With PET-MAD-S 1.6 (machine-learned potential), we obtain for Zr5Ru4Co (P4/mmm) (at 12 GPa) a volume of 15.9 Å³/atom.
With HSE06, we obtain for the Cd-Ta-Ni compound CdTaNi2 (P4/mmm, no. 123) a density of states within about 0.2 eV of the Fermi level of 0.267 states/eV per atom and a mean Fermi velocity of 6.821 10⁵ m/s.
Calculations on calcium aluminum niobium oxide (Ca2AlNbO6) (Fm-3m, no. 225) with r2SCAN yield an electron effective mass of 0.86 m_e.
Calculations on Ba2 O8 Si3 (P21, no. 4) (+1.5% biaxial strain in (001), no Poisson relaxation) with r2SCAN yield an electron effective mass of 0.47 m_e.
With DD-PBE0, we obtain for cadmium mercury sulfide (Cd3HgS4) (Amm2, no. 38) an onset of strong absorption (10 per μm) of 2.923 eV, a reflectance at 589 nm of 19.82 %, a refractive index at 589 nm of 2.540, an extinction coefficient at 589 nm of 0.373, a refractive index at 193 nm of 2.184 and an extinction coefficient at 193 nm of 1.356.
Calculations on La2BiO2 (I4/mmm) with v2-sregTM yield a density of states within about 0.2 eV of the Fermi level of 0.161 states/eV per atom.
With SevenNet-0 (machine-learned potential), we obtain for Mg1 Pb2 Se1 Te2 (Immm, no. 71) a bulk modulus of 41 GPa.
With r2SCAN, we obtain for Ag2 O3 Si1 (P212121, no. 19) (+1.5% (001) biaxial strain) a hole mass (harmonic mean over directions) of 2.005 m_e, an energy relative to the unstrained cell of 1.135 meV/atom and a mean in-plane stress, positive in tension of 0.966 GPa.
Calculations on aluminum sulfide (AlS2) (P-1, no. 2) with HSE12s yield a calculated smallest direct gap of 2.634 eV.
Calculations on aluminum telluride (Al2Te5) (Cmc21, no. 36) with r2SCAN+rVV10 yield a formation energy of -0.38 eV/atom.
Calculations on the Ir-Cu-Al compound Ir5CuAl4 (P4/mmm, no. 123) (-1.5% (001) biaxial strain) with optB88-vdW yield a density of states within about 0.2 eV of the Fermi level of 0.264 states/eV per atom.
Calculations on tin manganese oxide (SnMnO4) (P21/c, no. 14) with optB88-vdW yield a magnetic moment of 0.00 μB/atom.
With HSEsol, we obtain for Ge1 Ru2 Si1 (P21, no. 4) (at the lattice parameters of Fe2SiGe) a calculated smallest direct gap of 0.751 eV. When unstrained RuSi0.5Ge0.5 (alloy, P213) is measured, the band gap is 0.2 eV (electrical transport).
With MACE-MPA-0 (machine-learned potential), we obtain for gallium iron nitride (Ga4Fe4N) (I4/mmm, no. 139) a formation energy of 0.12 eV/atom.
With r2SCAN, we obtain for the K-Ga compound KGa6 (Pm-3m, no. 221) a density of states within about 0.2 eV of the Fermi level of 0.377 states/eV per atom.
Calculations on C8H6N2O2S4 (P-1, no. 2) (at a pressure of 6 GPa) with r2SCAN+rVV10 yield a hole mass (harmonic mean over directions) of 0.352 m_e.
With HSE06, we obtain for Mn3 S2 Te1 (P63mc, no. 186) (at the lattice parameters of Mg3S2Te) a largest spin moment on one atom of 4.567 μB.
Calculations on the Zr-Pt-Al compound ZrPt6Al (P4/mmm, no. 123) with MACE-MPA-0 (machine-learned potential) yield a lowest optical phonon at the zone centre (negative if imaginary) of 79.47 cm⁻¹.
With SevenNet-0 (machine-learned potential), we obtain for the Ti-Mo-Pt-Ag compound TiMoPt4Ag2 (P-4m2, no. 115) a bulk modulus of 215 GPa.
Calculations on Ba1 La1 O6 Sr1 Ta1 (Cm, no. 8) with LDA yield an electron effective mass of 0.84 m_e.
Calculations on Ba3SrNi4O8 (Imm2) (-0.5% uniaxial strain along [001]) with r2SCAN yield an energy relative to the unstrained cell of 0.194 meV/atom and a uniaxial stress, positive in tension of -0.659 GPa.
With HSE06+BSE, we obtain for beryllium mercury sulfide (Be3HgS4) (P-43m, no. 215) a refractive index at 589 nm with excitons of 2.650.
With PET-OMat-S+D3(BJ) (machine-learned potential), we obtain for half-Heusler YNiBi (+2% biaxial strain in (001), no Poisson relaxation) an energy relative to the unstrained cell of 11.37 meV/atom and a mean in-plane stress, positive in tension of 3.967 GPa.
With PBEsol, we obtain for Al3 As4 Ga3 P2 (P3m1, no. 156) a formation energy of -0.40 eV/atom.
With LDA, we obtain for MgMoN2 (P63/mmc) (+0.5% uniaxial strain along [11-20]) an electron effective mass of 0.58 m_e.
With HSE06+D3(BJ), we obtain for tungsten oxide (WO2) (R3m, no. 160) a calculated band gap of 1.62 eV.
Calculations on Pt2 S2 Se4 Ti1 (Cm, no. 8) (+4.5% shear, axes [100] and [010]) with rev-vdW-DF2 yield an energy relative to the unstrained cell of 5.715 meV/atom and a shear stress of 1.966 GPa.
Calculations on chalcopyrite MgGeAs2 with r2SCAN yield an onset of strong absorption (10 per μm) of 1.964 eV, a reflectance at 589 nm of 41.40 %, a refractive index at 589 nm of 4.345, an extinction coefficient at 589 nm of 1.043, a refractive index at 193 nm of 1.494 and an extinction coefficient at 193 nm of 2.345.
With MS-B86bl, we obtain for nickel silicide (NiSi) (Pmmn, no. 59) a formation energy of -0.44 eV/atom. Measurements on NiSi (Pnma) find a formation enthalpy of -20.6 kcal/mol (298 K).
With rVV10, we obtain for Mo2 S4 Sn1 Te2 (Cm, no. 8) a formation energy of -0.46 eV/atom.
With r2SCAN, we obtain for Zr4NiGaN2 (P-6m2) a lattice constant a of 3.261 Å, a lattice constant c of 13.44 Å, a density of 6.995 g/cm³, a mean distance to the nearest neighbour of 2.409 Å, a shortest distance from Ni to its first shell of neighbours of 2.680 Å and a longest distance from Ni to its first shell of neighbours of 2.680 Å.
Calculations on low cristobalite (SiO2) with r2SCAN yield an electron effective mass of 0.53 m_e. Experimentally, SiO2 (amorphous) has an electron mass of 0.5 m_e (film, tunnelling effective mass, thermally grown thin oxide, Fowler-Nordheim tunnelling).